Computed values

| compound | symmetry | case | functional | remark | mean atomic volume [A^3/atom] | lab value |
|---|---|---|---|---|---|---|
| SnSSe | P21/m, No. 11 | - | optB88-vdW | - | 26 | - |
| VReSe4 | P-6m2, No. 187 | - | PBE+D3(BJ) | - | 19 | - |
| Sr2RuNbO6 | P4/mmm | - | PBEsol | - | 12 | - |
| NaLiBi2O6 | R3 | - | MACE-MPA-0 (machine-learned potential) | - | 13 | - |
| In3PSb2 | I4/mmm, No. 139 | ε_[100] = +0.8%, uniaxial | SevenNet-0 (machine-learned potential) | - | 27 | - |
| beta-Sn | - | - | MS2 | - | 27 | volume 27.06 Å³/atom (298 K, diffraction) |
| Li5AgCl6 | C2/m, No. 12 | biaxial ε∥ = +2%, (010) plane | LDA | - | 17 | - |
| HfCoIr2Si4 | Pm | +3% biaxial strain in the (001) plane | PET-MAD-S 1.6 (machine-learned potential) | - | 15 | - |
| ordered Ge1.5Si1.5N4 | P-6, No. 174 | ε_[11-20] = -2%, uniaxial | PET-MAD-S 1.6+D3(BJ) (machine-learned potential) | - | 11 | - |
| HfRu2MoO8 | P2/m, No. 10 | - | PBEsol | - | 11 | - |
| GaN5O14 | I-4, No. 82 | - | r2SCAN+D3(BJ) | - | 12 | GaN5O14 (C2): volume 12.78 Å³/atom (173 K, diffraction) |
| Ba3TiO5 | I4/mcm, No. 140 | at a pressure of 4 GPa | PBE | - | 17 | - |
| PFeO3 | P4mm, No. 99 | at a pressure of 5 GPa | PBEsol | - | 11 | - |
| TiTaSi4 | Amm2 | +0.75% biaxial strain in the (001) plane | LDA | - | 14 | - |
| scheelite-type BiAsO4 | - | biaxial ε∥ = -1%, (001) plane | PET-MAD-S 1.6+D3(BJ) (machine-learned potential) | - | 12 | unstrained BiAsO4 (I41/a): volume 12.58 Å³/atom (diffraction) |
| T′-La2PdO4 | I4/mmm, No. 139 | at a pressure of 8 GPa | PBE | - | 14 | La2PdO4 (I4/mmm) at ambient pressure: volume 14.82 Å³/atom (diffraction) |
| Sc3BiO6 | R3, No. 146 | ε_[0001] = +1%, uniaxial | MACE-MPA-0 (machine-learned potential) | - | 13 | - |
| CrTi4NbN6 | P-3m1, No. 164 | ε_[0001] = +1%, uniaxial | PET-OMat-S (machine-learned potential) | - | 10 | - |
| Sn2CGe | P3m1, No. 156 | - | r2SCAN | - | 22 | - |
| MgAgN | Pnma | -0.8% uniaxial strain along [100] | PBEsol | - | 13 | - |
| monoclinic GaAlO3 | C2/m | - | LDA | - | 10 | - |
| CaI2 | Pnnm | -0.8% uniaxial strain along [010] | LDA | - | 38 | - |
| ZrSi2O6 | C222 | - | CHGNet 0.3.0 (machine-learned potential) | - | 18 | - |
| CrH2 | Fm-3m, No. 225 | - | r2SCAN | not the ground state; doubtful | 7 | - |
| ordered W0.5Mo0.5O3 | Fm-3m, No. 225 | biaxial ε∥ = +1%, (001) plane | PW91 | - | 14 | - |
| 211 MAX phase V2AlC | - | ε_[11-20] = -1.2%, uniaxial | LDA | - | 11 | - |
| NaTe2O6 | Fd-3m, No. 227 | - | r2SCAN | - | 15 | - |
| In2GaAlSb4 | Pmm2, No. 25 | ε_[010] = +1.5%, uniaxial | PET-MAD-S 1.6 (machine-learned potential) | - | 32 | - |
| AgCuSn | I4/mmm, No. 139 | - | PET-MAD-S 1.6 (machine-learned potential) | - | 18 | - |
| ordered In0.5Al0.5Sb | R3m, No. 160 | - | PBE | - | 33 | - |
| Sc2In3AlN6 | Cm, No. 8 | - | PBE | - | 12 | - |
| ZnSnS2 | P-6m2, No. 187 | - | rev-vdW-DF2 | - | 28 | - |